At the HSE06 level, BaTa2O6 (P-31m) (+3% biaxial strain in the (11-20) plane) shows a calculated min. direct gap of 6.038 eV. Experiment gives unstrained BaTa2O6 (tetragonal, P4/mbm) a band gap of 3.8 eV.
At the r2SCAN level, BiPO4 (Cmcm) (at 2 GPa) shows a lowest Γ-point phonon frequency excluding acoustic modes (imaginary reported as negative) of -37.60 cm⁻¹, an average ε∞ of 3.977 and a static refractive index n(0) averaged over directions of 1.994.
According to HSE12s, Zr2VAl3 (R-3m) (+2.4% uniaxial strain along [0001], other dimensions held) has an average DOS within approximately ±0.2 eV of the Fermi level of 0.424 states/eV per atom, a spin polarization near EF of 23.65 %, a maximum local spin moment of 2.334 μ_B, an E(ε) − E(0) of 7.343 meV atom⁻¹ and an applied uniaxial stress (σ > 0 for tension) of 5.212 GPa.
According to PBEsol, Ta3Mo5 (Fmmm) has a Debye temperature ΘD from the average sound velocity of 362.8 K.
At the PBEsol level, ordered Sn0.375Si0.125Ge0.5 (Cm) (uniaxial strain ε = -3% along [001]) shows a mean atomic volume of 26.4 A^3/atom.
According to HSE06, Ru4Al3Sn (Pmmm) has a mean atomic volume of 13.9 A^3/atom.
At the MS0 level, RbAgZnS2 (C2/c) shows an average electron effective mass of 0.23 m0.
At the r2SCAN level, LaPd2B2C (I4/mmm) shows a volumetric mass density of 7.929 g/cm3, a mean NN distance of 1.959 Å, a unit cell dimension a of 3.959 Å, a lattice constant c of 10.30 Å and an average of the 4 shortest interatomic distances from the Pd site of 2.264 Å. Experimentally, it has a = 3.95, c = 10.24 Å (polycrystal, powder X-ray diffraction).
According to r2SCAN, NaO3 (P2_1) has a unit cell dimension a of 4.346 Å, a lattice constant c of 6.130 Å, a volumetric mass density of 2.271 g/cm3, a mean NN distance of 1.598 Å and a lattice angle β of the conventional cell of 107.7 °.
According to PET-OMat-S (machine-learned potential), HfNiCuIn (F-43m) has a GH of 50.74 GPa, an aggregate Young's modulus Y (VRH) of 135.0 GPa, a C11 of 170.4 GPa, a C12 of 113.6 GPa, a C44 of 74.82 GPa and a Voigt-Reuss-Hill Poisson ratio ν_VRH of 0.330.
According to AM05, CdPbGeO4 (Pmc2_1) ((100) biaxial strain, ε = -0.8%) has an average DOS within approximately ±0.4 eV of the Fermi level of 0.125 states/eV per atom.
According to HSE06, WMo2Cr (F-43m) ((001) biaxial strain, ε = -2.25%) has a calculated band gap of 0.00 eV.
At the HISS level, ordered Ga0.2Al0.8As0.2Sb0.8 (R3m) ((0001) biaxial strain, ε = -3%) shows a calculated band gap of 0.90 eV.
At the PET-OMat-S (machine-learned potential) level, 4H-SiC ((0001) biaxial strain, ε = -2.4%) shows a mean atomic volume of 10.0 A^3/atom. In experiments on unstrained SiC (24-layer polytype, R3m), the volume is 10.37 Å³/atom (diffraction).
At the WC level, La2Cu2Sn (Cmmm) shows an average DOS within approximately ±0.2 eV of the Fermi level of 0.798 states/eV per atom.
According to r2SCAN, Hf2W3Mn (R-3m) (on the lattice of Hf2Cr3Mn) has an average DOS within approximately ±0.2 eV of the Fermi level of 0.536 states/eV per atom.
According to PBEsol+DMFT, MoRu (Pm-3m) has a largest long-lived d-shell local moment in the paramagnetic state of 0.333 μ_B, a maximum instantaneous local moment of a d shell of 1.814 μ_B and a quasiparticle mass enhancement of 1.331.
According to evGW@r2SCAN, ordered Al0.5In0.5P (Pmn2_1) has a calculated min. direct gap of 2.566 eV. Experimentally, Al0.5In0.5P (zincblende random alloy, F-43m) has a smallest direct gap of 2.6 eV (film, low-temperature optical absorption).
At the HISS level, ordered Ta0.75Nb0.25As0.25Sb0.75 (Cm) shows a calculated band gap of 0.00 eV.
According to HSE06, SrAg2S2 (P-3m1) has a calculated min. direct gap of 1.839 eV, a directionally averaged hole effective mass (harmonic mean) of 0.436 m0, a GH of 27.17 GPa, an aggregate Young's modulus Y (VRH) of 70.41 GPa, a C11 of 97.20 GPa and a C12 of 38.64 GPa.
According to PBEsol, CaHe2TiF6 (Fm-3m) has a calculated band gap of 4.81 eV.
According to DD-PBE0, ScAl3N4 (Amm2) (at 4 GPa) has a calculated min. direct gap of 4.646 eV.
According to PBEsol, Ti2AuB2 (Cmmm) has a polycrystalline P-wave velocity of 6.587 km s⁻¹, an aggregate shear-wave velocity VS of 3.901 km s⁻¹ and a Debye temperature ΘD from the average sound velocity of 569.4 K.
According to r2SCAN, ordered GaP0.25As0.75 (P-4m2) has a mean atomic volume of 22.1 A^3/atom.